First-principles data

compound	symmetry	system	functional	remark	result	measured
VFe2F6	P42/mnm	temperature: 300, grain: 50	r²SCAN+U	-	four-phonon contribution to the total scattering rate of heat-carrying phonons at room temperature (BTE, r2SCAN+U) 12.1 %; Λ50 (r2SCAN+U phonon BTE, 300 K) 22.5 nm; normalised phonon thermal conductivity κph/κph,bulk at grain size d = 50 nm and T = 300 K (r2SCAN+U) 64 %	-
LiThSb2	Pbcm	(130) surface	r²SCAN+rVV10	-	vacuum work function 4.00 eV	-
Nd2SrTe4	P2/m	-	Boltzmann equation in r²SCAN+rVV10	-	relative coherence contribution to the lattice thermal conductivity at room temperature (BTE, r2SCAN) 3.00 %; κL,max/κL,min (r2SCAN+vdW, 300 K) 1.9; lowest directional κL at room temperature (r2SCAN+vdW) 1.96 W/m-K; r2SCAN+vdW average phonon linewidth-to-frequency ratio at room temperature 1.1 %; average lattice thermal conductivity at room temperature from the Boltzmann transport equation with r2SCAN 2.95 W/m-K	-
Ir3Y2Ge5	Ibam	-	DFT (r2SCAN)	-	E_f -0.78 eV per atom	-
wurtzite BeS	-	temperature: 300	Boltzmann equation in the hybrid HSE06	-	κl,avg (HSE06, T = 300 K) 134.0 W/m-K; lattice thermal conductivity along the least conductive direction at room temperature (BTE, HSE06) 128.78 W/m-K; κph anisotropy ratio (max/min, 300 K, HSE06-BTE) 1.06; mean relative phonon linewidth at room temperature (BTE, HSE06) 0.32 %; relative coherence contribution to the lattice thermal conductivity at room temperature (BTE, HSE06) 0.03 %	-
Y2NaS3	P63/mmc	-	DFT (r2SCAN)	-	E_f -2.12 eV per atom	-
BaN4	Pmmn	-	DFT (r2SCAN)	-	E_f -0.33 eV per atom	-
VSn2GaO6	R3	-	DFT (r2SCAN)	-	calculated minimum direct band gap 0.52 eV	-
CuLu	Pnma	-	r²SCAN+rVV10	-	intermediate-to-maximum principal plasma frequency ratio 0.93; solar absorptivity of a planar surface 36 %; daylight transmittance at a film thickness of 10 nm 35 %	-
ZrO2	Pbcn	-	DFT (r2SCAN)	-	maximum phonon frequency ω_max at the Gamma point (no NAC) 768 1/cm; Raman scattering efficiency of the strongest peak in the 120–400 cm⁻¹ range 83.2 10⁻⁹ per cm and steradian; peak area of the strongest Raman mode in the 120–400 cm⁻¹ region normalized to the area of the entire spectrum 9 %; total Raman dS/dΩ (non-LO modes, 120–400 cm⁻¹) 354.1 10⁻⁹ per cm and steradian	ZrO2 (monoclinic, P21/c): highest zone-centre phonon = 753 cm⁻¹ (powder, Raman spectroscopy)
In17ScN18	R3m	temperature: 300, grain: 20	r²SCAN+rVV10	-	lattice thermal conductivity along the most conductive direction at room temperature (BTE, r2SCAN) 63.28 W/m-K; directionally averaged lattice thermal conductivity κl at room temperature for a monoisotopic composition (Peierls–Boltzmann equation, r2SCAN) 58.08 W/m-K; four-phonon scattering fraction for heat-carrying modes at room temperature from the Boltzmann transport equation with r2SCAN 7.3 %; κ-weighted median phonon MFP (r2SCAN, BTE, 300 K) 341.1 nm; lattice thermal conductivity along the a axis at room temperature from the Boltzmann transport equation with r2SCAN 54.93 W/m-K; lattice thermal conductivity along the b axis at room temperature (BTE, r2SCAN) 54.93 W/m-K	-
chalcopyrite CdSiSb2 (101)	-	-	DFT (r2SCAN)	-	specific surface energy 0.54 J/m2	-
spinel MgRh2O4	Fd-3m	temperature: 300	DFT (r2SCAN)	-	lattice thermal conductivity along the most conductive direction at room temperature (BTE, r2SCAN) 56.03 W/m-K; directionally averaged lattice thermal conductivity κl at room temperature for a monoisotopic composition (Peierls–Boltzmann equation, r2SCAN) 56.33 W/m-K; four-phonon scattering fraction for heat-carrying modes at room temperature from the Boltzmann transport equation with r2SCAN 2.6 %; κ-weighted median phonon MFP (r2SCAN, BTE, 300 K) 205.5 nm; lattice thermal conductivity along the a axis at room temperature from the Boltzmann transport equation with r2SCAN 56.03 W/m-K; lattice thermal conductivity along the b axis at room temperature (BTE, r2SCAN) 56.03 W/m-K	-
SnCu2CaGeTe4 (101)	P1	-	r²SCAN+rVV10	-	specific surface energy 0.42 J/m2	-
Sn3SbAs2	P-3m1	-	r²SCAN+rVV10	-	energy above the convex hull of competing phases 23 meV per atom; electronic DOS g(EF) 0.32 per eV per atom	-
BaCuSbF	P4/nmm	(102) surface	r²SCAN+rVV10	-	vacuum work function 3.65 eV	-
TiMnO4	Pmc21	-	r²SCAN+U	without LO-TO splitting	highest phonon wavenumber at q = 0 (without LO–TO splitting) 812 1/cm	-
Li3ScTiV3Co5Ge5	Cm	-	hybrid DFT (HSE06)	-	calculated minimum direct band gap 1.61 eV	-
ThIrSn	P-62m	-	DFT-LDA	-	density 13.86 g/cc; energy above the convex hull of competing phases -119 meV per atom; electronic DOS g(EF) 0.21 per eV per atom	-
ZrN	P63/mmc	spin-orbit: if heavy	phonons alone in r²SCAN, at 300 K	-	resistivity due to phonon scattering at room temperature, calculated with the r2SCAN functional and any correction for spin-orbit interaction 30.76 μΩ cm; conduction-electron mean free path at room temperature calculated with r2SCAN plus any correction for spin-orbit interaction 17.4 nm	-
TiS2	I-42d	-	hybrid DFT (HSE06)	-	calculated minimum direct band gap 2.65 eV; density 2.28 g/cc; energy above the convex hull of competing phases 273 meV per atom	TiS2 (hexagonal, P-3m1): density = 3.22 g/cm³
Sn16Pt16S15	R3	-	DFT (r2SCAN)	-	lattice thermal conductivity along the most conductive direction at room temperature (BTE, r2SCAN) 6.38 W/m-K	-
Ag2HgSiTe4	I-42m	-	hybrid DFT (HSE06)	-	calculated electronic band gap 0.68 eV	-
PtRh5Hf2B	P4/mmm	-	DFT (r2SCAN)	-	density 13.85 g/cc; energy above the convex hull of competing phases 6 meV per atom; atomization energy per atom 6.70 eV per atom; electronic DOS g(EF) 0.73 per eV per atom	-
Bi2OSe2	P4/nmm	temperature: 300	r²SCAN+rVV10	-	lattice thermal conductivity along the most conductive direction at room temperature (BTE, r2SCAN) 2.48 W/m-K; directionally averaged lattice thermal conductivity κl at room temperature for a monoisotopic composition (Peierls–Boltzmann equation, r2SCAN) 1.77 W/m-K; four-phonon scattering fraction for heat-carrying modes at room temperature from the Boltzmann transport equation with r2SCAN 14.5 %; κ-weighted median phonon MFP (r2SCAN, BTE, 300 K) 5.1 nm	-
K2GeH2	P-1	-	DFT (r2SCAN)	-	density 1.70 g/cc; energy above the convex hull of competing phases 126 meV per atom; atomization energy per atom 2.18 eV per atom; electronic DOS g(EF) 0.18 per eV per atom	-
AlMg2F7	C2/m	-	DFT (r2SCAN)	-	electronic contribution to the dielectric constant from r2SCAN 1.84	-
AlPtNb4Ta2 (211)	Pmmm	-	DFT (r2SCAN)	-	vacuum work function 4.01 eV	-
LiN3	Pa-3	-	DFT (r2SCAN)	-	magnetization M 0.00 μB per atom	-
Ca2B5C7	Pmm2	-	DFT (r2SCAN)	-	magnetization M 0.00 μB per atom	-
SiC7	P-43m	-	DFT (r2SCAN)	-	volume per atom 6.8 A^3/atom	-
BaTa2O6	P4/mmm	-	G0W0 with spin-orbit coupling	-	calculated electronic band gap 3.88 eV	BaTa2O6 (orthorhombic): band gap = 4.1 eV